Sc3SiN (P4/mbm) by BEEF-vdW -> average DOS within approximately ±0.2 eV of the Fermi level 0.861 states/eV per atom
HfCrFeAl (F-43m), Os substituting for Fe, 1 in 8 by SevenNet-0+D3(BJ) (machine-learned potential) -> ΔE_sub -0.65 eV
AgAlTe2 (I-42d) by HISS -> computed widest DOS gap near the Fermi level EF 2.554 eV, computed HOMO-LUMO energy gap ΔEHL 2.554 eV [expt.: band gap = 2.27 eV (300 K, room-temperature measurement quoted from Tell et al.)]
CoFe2Mn, (11-20) slab, roughly 7 Å in thickness, outermost Mn sites occupied by Pd by DFT-PBEsol (remark: doubtful) -> work function Φ 4.42 eV
Rb4CaBr6 (R-3c), neutral Ca vacancy, 44-atom cell, from the pure elements by DFT-PBEsol -> E_f 8.50 eV
Heusler AlCo2Ti, Hg dopant on an Al site, 1 of 8 replaced by PBEsol+DMFT -> largest screened d-shell local moment in the paramagnetic phase 0.358 Bohr magnetons, max. d-shell μ_inst 1.592 Bohr magnetons
BaCoSi(100) slab (P4/nmm), slab thickness = 7.8 Å by DFT-PBEsol -> net spin moment 0.00 Bohr magnetons per atom
Ge2MgSrZn (I-4m2), neutral Ge antisite on the Zn site, 25-atom cell, chemical potentials of the pure elements by mBEEF (remark: doubtful: it includes the strain energy of another functional's geometry) -> E_f 0.81 eV
Hf2N3Sr (C2/m), Cl dopant on a N site (4-fold site), 1 of 15 replaced by DFT-PBEsol -> average DOS within approximately ±0.4 eV of the Fermi level 0.256 states/eV per atom
Pd3Sb2 (Ibam) by DFT (LDA) -> computed band-gap energy 0.00 eV
PdTe (palladium monotelluride), (11-20) slab, ca. 10 Å thick by TM -> work function Φ 4.62 eV
CsHBr2 (I4/mcm) by WC -> heat of formation -1.38 eV atom⁻¹
MnPt2Ta(100) slab (I4/mmm), slab thickness = 5.8 Å by DFT (LDA) -> net spin moment 0.82 Bohr magnetons per atom
NiCu6Zn (P4/mmm), neutral Ni-on-Zn antisite, 32-atom cell, from the pure elements by DFT-PBEsol -> E_f 0.29 eV
Cr2FeO8Sr (P-3m1), neutral Sr self-interstitial, 36-atom simulation cell by DFT-r2SCAN (remark: doubtful) -> largest host-atom relaxation distance 0.295 angstrom
InSSbSn (R3m), Ga dopant on an In site, 1 of 8 replaced by PET-OMAD-S (machine-learned potential) -> ΔE_sub -0.02 eV
Ca2MgO3 (P-3m1), (11-20) surface, 9.7 Å film by DFT (LDA) -> computed band-gap energy 2.66 eV
BrIO2Y2 (P4mm) by MACE-MPA-0+D3(BJ) (machine-learned potential) (remark: doubtful: it relaxed to a cell whose proportions differ from the given one's by over 8%) -> heat of formation -3.12 eV atom⁻¹
Ag8Au(110) slab (I4/mmm), slab thickness = 6.1 Å by DFT-r2SCAN (remark: doubtful: the k-mesh, or the interpolation on it, may be too coarse) -> average DOS within approximately ±0.2 eV of the Fermi level 0.324 states/eV per atom
CuRh3(100) slab (I4/mmm), slab thickness = 5.6 Å by DFT-PBEsol -> work function Φ 5.03 eV
Se6SnTaTi (P3m1), In dopant on a Sn site, 1 of 4 replaced by DFT (LDA) (remark: doubtful: it includes the strain energy of another functional's geometry) -> ΔE_sub 0.02 eV
Ge5Si7 (P-4m2), Al dopant on a Si site (site 1 of 4), 1 of 28 replaced by DFT-r2SCAN -> unit cell dimension a 3.910 angstrom, length of lattice vector c 16.65 angstrom, mean dopant–neighbour distance over the 4 closest atoms 2.449 angstrom, volume change per atom 0.451 %
La5Sb6Y(010) slab (C2/m), slab thickness = 20.4 Å by r²SCAN+SOC -> work function Φ 3.49 eV
AlCu4Fe2In7 (C2) by PBEsol+DMFT -> largest screened d-shell local moment in the paramagnetic phase 1.636 Bohr magnetons, max. d-shell μ_inst 2.149 Bohr magnetons, quasiparticle mass enhancement 3.703
CsF6HgLi (P312) by DFT-r2SCAN -> volume 18.6 Å³ per atom
C4NNb5 (R-3m), S dopant on a N site, 1 of 4 replaced by DFT-r2SCAN (remark: doubtful) -> ΔE_sub 1.32 eV
AsLi2Se4Tl (I-42m) by SevenNet-0 (machine-learned potential) (remark: doubtful: it relaxed to a cell whose proportions differ from the given one's by over 8%) -> heat of formation -0.60 eV atom⁻¹
CdS2TeZn2(11-20) slab (P3m1), slab thickness = 10.2 Å by HISS -> computed band-gap energy 2.55 eV
In2AlSb3 (Imm2), (010) surface, 13.5 Å film by DFT-HSE06 -> valence band maximum below the vacuum level 4.95 eV
LiAgLu2Te4 (P2/m) by DFT (LDA) (remark: doubtful: it includes the strain energy of another functional's geometry) -> alloy formation enthalpy from the P-3m1 parent compounds LiLuTe2 and AgLuTe2 2.472 meV/atom
KAgCO3 (silver potassium carbonate) (Ibca), N dopant on an O site (4-fold site), 1 of 12 replaced by DFT-PBEsol -> ΔE_sub 3.89 eV
C4Mo2TiZr(010) slab (C2/m), slab thickness = 6.2 Å by DFT (LDA) -> work function Φ 4.13 eV